Computed values

TaSbO5 (space group I4mm); LDA (remark: doubtful); harmonic average of the effective mass of holes over crystal directions 1.452 m_e
PbGe (space group F-43m); optB86b-vdW; electronic DOS in a window of about ±0.2 eV centered on the Fermi energy 0.188 states/eV per atom; mean carrier speed at the Fermi energy 8.236 10⁵ m/s
MnFeP2 (space group Cc); PBEsol; density ρ 6.414 g/cm^3; average nearest-neighbor distance 2.221 Å; lattice constant a 6.086 Å; cell parameter along the b axis 10.24 Å; lattice constant c 6.490 Å; cell angle beta (conventional cell) 117.9 deg
Ti₂PbCaO₆ (space group Imm2, No. 44); SevenNet-0 (machine-learned potential); formation energy from the elements -2.74 eV per atom
WTa₂S₆ (space group Cm, No. 8); PBE+D3(BJ); shortest W–neighbor distance in the first coordination shell 2.418 Å; longest W–X distance (X = first-shell neighbor) 2.422 Å
BiSbS3, sheet; PBEsol (remark: doubtful); valence band maximum below the vacuum level 6.11 eV
ordered Sc₀.₈In₀.₂N (space group I4/mmm, No. 139); PBE (remark: doubtful: the gap is so narrow that the bands may be inverted); electron effective mass 0.24 m_e
vacancy-ordered double perovskite Rb₂TeCl₆, under biaxial strain of -1.2% in the (001) plane; LDA; mean atomic volume 26.1 A^3/atom [experiment: unstrained Rb2TeCl6 (Fm-3m): volume = 29.66 Å³/atom (diffraction)]
ordered Mg₀.₂₅Zn₀.₇₅Se₀.₅Te₀.₅ (space group P3m1, No. 156), under biaxial strain of +2.4% in the (0001) plane; PBEsol; strain perpendicular to the (0001) plane -1.508 %
AlV (space group P6̄m2, No. 187); PET-OMat-S (machine-learned potential); formation energy from the elements -0.14 eV per atom
InS, sheet; PBE; valence band maximum below the vacuum level 6.49 eV
MgCu2-type Al₂Sr; PBE; calculated band gap 0.00 eV